DFT results

With MACE-MPA-0+D3(BJ) (machine-learned potential), we obtain for LiTaO3 (space group Pnma) an atomic volume of 10.0 Å³ per atom. Experimentally, LiTaO3 (R3c) has a volume of 10.57 Å³/atom (293 K, diffraction).

Calculations on La2SSe2 (space group P-6m2) (-1% biaxial strain in the (10-10) plane) with GGA-PBE yield an energy relative to the unstrained structure of 1.489 meV atom⁻¹ and a mean in-plane stress σ_∥ (positive = tensile) of -0.669 GPa.

Calculations on GaB3As2Sb2 (space group P3m1) (-0.8% uniaxial strain along [0001]) with SevenNet-l3i5 (machine-learned potential) yield an energy relative to the unstrained structure of 0.624 meV atom⁻¹ and a σ (uniaxial, tension positive) of -1.391 GPa.

With MS2, we obtain for ordered Cs0.5Li1.5S (space group P-3m1) a C13 of 5.97 GPa, a C33 of 9.23 GPa, a C44 of 5.39 GPa, a Poisson's ratio from the Hill-averaged bulk and shear moduli of 0.291, a polycrystalline longitudinal sound velocity of 2.719 km/s and a polycrystalline shear wave velocity of 1.476 km/s.

Calculations on Y3GeN3O2 (space group Fmm2) with revTPSS (remark: doubtful: it includes the strain energy of another functional's geometry) yield a formation energy per atom of -1.92 eV/atom.

Calculations on Sr2ZrNbO6 (space group P4/mmm) with DFT-LDA yield an atomic volume of 13.2 Å³ per atom.

Calculations on WMnO4 (space group Cmmm) with LAK yield a net magnetic moment μ of 0.74 Bohr magnetons per atom.

Calculations on an atomically thin sheet of GeS with GGA-PBE yield an electron band mass of 0.31 m0.

With MACE-MPA-0 (machine-learned potential), we obtain for ordered W0.5Mo0.5 (space group Ama2) (+1.6% biaxial strain in the (010) plane, other dimensions held) an energy relative to the unstrained structure of 13.14 meV atom⁻¹ and a mean in-plane stress σ_∥ (positive = tensile) of 7.744 GPa.

Calculations on YAlN2 (space group R-3m) with HSE06@PBE yield a calculated E_gap of 1.88 eV.

Calculations on Hg2PI (space group P3m1) with SevenNet-0 (machine-learned potential) yield a formation energy per atom of 0.07 eV/atom.

With MACE-MPA-0 (machine-learned potential), we obtain for MnCoNi6 (space group P4/mmm) (-2% uniaxial strain along [001]) an atomic volume of 11.2 Å³ per atom.

Calculations on Sn2Si3 (space group Cm) with DFT-LDA yield an atomic volume of 25.1 Å³ per atom.

Calculations on ordered Ge0.625Si0.375 (space group Cm) with HSE06@PBE yield a calculated lowest direct band-gap energy E_dir of 0.815 eV.

With GGA-PBE, we obtain for RuNi (space group R-3m) (+1% biaxial strain in the (0001) plane) an atomic volume of 12.7 Å³ per atom.

With SCAN, we obtain for MnFeNi6 (space group P4/mmm) a net magnetic moment μ of 1.35 Bohr magnetons per atom.